First-principles data

1. NbMoAl$_{6}$ (space group P4/mmm, No. 123), uniaxial strain ε = -4.5% along [001]: HSE calculated band gap 0.0 eV
2. Bi-IV (space group Cmce), +4.5% uniaxial strain along [001]: r²SCAN calculated band gap 0.0 eV [experimental value: Bi (phase not stated): band gap 0.8 eV (monolayer, planar honeycomb bonded to SiC(0001), topologically nontrivial gap)]
3. SnPbGe$_{2}$ (space group Pmn2$_{1}$, No. 31): SevenNet-0 (machine-learned potential) relative energy vs. Pmc21 ordering 7.780 meV per atom
4. Lu2Pt2O7 (space group Fd-3m): GGA-PBEsol CBM effective mass 1.12 m_0
5. Pt$_{10}$PbGe (space group Pmmm, No. 47), with the lattice vectors of Pt$_{10}$SnPb: HISS calculated band gap 0.0 eV
6. NiPdZn$_{10}$ (space group Imm2, No. 44), uniaxial strain ε = +0.75% along [010]: HSE calculated band gap 0.0 eV
7. SiSe$_{2}$ (space group P$\bar{3}$m1, No. 164), under biaxial strain of +2.25% in the (0001) plane: rVV10 strain-induced change in total energy 10.84 meV per atom, mean in-plane stress σ$_{∥}$ (positive = tensile) 3.345 GPa
8. TaNi$_{5}$ (space group F$\bar{4}$3m, No. 216): SOGGA density of electronic states g(E) within roughly 0.2 eV on either side of the Fermi level 0.743 states/eV per atom
9. Ba$_{2}$UCuO$_{6}$ (space group I4/mmm, No. 139): HSE calculated band gap 3.1 eV
10. TaSn2 (space group P6422): MACE-MPA-0 (machine-learned potential) formation energy per atom 0.1 eV/atom
11. ScZnGa (space group P$\bar{6}$2m, No. 189): PET-OMat-S (machine-learned potential) bulk modulus B$_{0}$ 76 GPa
12. 1T'-TaTe$_{2}$ (space group C2/m, No. 12), under biaxial strain of +3% in the (100) plane: r²SCAN+D3(BJ) atomic volume 27 Å³ per atom [experimental value: unstrained TaTe2 (C2/m): volume 26.32 Å³/atom (diffraction)]
13. Mg$_{3}$Sc$_{4}$Al (space group P4/mmm, No. 123): MS-B86bl atomic volume 23 Å³ per atom
14. TaMnSe$_{5}$ (space group P2$_{1}$/m, No. 11): BEEF-vdW (remark: not the ground state; doubtful: it includes the strain energy of another functional's geometry) formation energy per atom -0.5 eV/atom
15. NbRu5CoAl5 (space group I-4m2), at 9 GPa: r²SCAN atomic volume 13 Å³ per atom
16. Nb3WFe2 (space group P4/mmm), spins alternating (110) planes: DFT-LDA calculated band gap 0.0 eV